We ran r2SCAN+D3(BJ) on VSb3S8 (R-3m) (on the lattice of VSb3Se8) and found that its N(E) within ~0.4 eV of E_F is 0.309 states/eV per atom, its spin polarisation of the electronic states near the Fermi level is -6.07 % and its largest on-site spin moment is 1.780 μB.

When CrN (I4/mmm, No. 139) is calculated with r2SCAN+SOC, the magnetic moment is 0.00 Bohr magnetons per atom.

We ran PET-OMat-S (machine-learned potential) on Hf2IrPdSi2 (P21/m, No. 11) and found that its configurational energy (P21/c ordering taken as zero) is -1.631 meV per atom.

When CdLi2O4Pb (Imma, No. 74) (62% unlike-species pairs, Imma ordering) is calculated with r2SCAN, the V/N is 11.4 Å^3/atom.

When HgPb3Se6Sn2 (C2/m, No. 12) is calculated with r2SCAN, the formation energy is -0.48 eV/atom.

When CoNi2Zn (P4/mmm, No. 123) is calculated with MS-B86bl, the magnetic moment is 0.66 Bohr magnetons per atom.

We ran PET-OMAD-S (machine-learned potential) on body-centered tetragonal In (remark: doubtful: it relaxed to a cell whose proportions differ from the given one's by over 8%) and found that its V/N is 25.6 Å^3/atom. In the lab, it shows a volume of 26.14 Å³/atom (diffraction).

When Al4Ca2Ga3Li (P-4m2, No. 115) is calculated with mBEEF, the calculated E_gap is 0.00 eV.

We ran PBEsol on Co2CuNi (P21/m, No. 11) (ε = +3% along [100], all other strain components zero) and found that its N(E) within ~0.2 eV of E_F is 1.087 states/eV per atom, its spin polarisation of the electronic states near the Fermi level is -68.86 %, its largest on-site spin moment is 1.695 μB, its E_strain is 10.46 meV per atom and its uniaxial normal stress (compression negative) is 9.880 GPa.

We ran HSE06 on CdHg3S4 (R3m) (+1.2% uniaxial strain along [11-20]) and found that its calculated smallest valence-to-conduction band gap at the same k-point is 0.672 eV.

When FeO6Sb2 (P-31m, No. 162) (67% unlike-species pairs, P-31m ordering) is calculated with r2SCAN, the unit cell dimension a is 5.203 Å, the cell length c is 4.498 Å, the density is 6.227 g/cm^3 and the ⟨d_NN⟩ is 2.019 Å.

We ran r2SCAN on Fe3SiU2 (P63/mmc, No. 194) (remark: doubtful: a missing or small moment may come from starting with too little spin, or none) and found that its N(E) within ~0.4 eV of E_F is 1.335 states/eV per atom.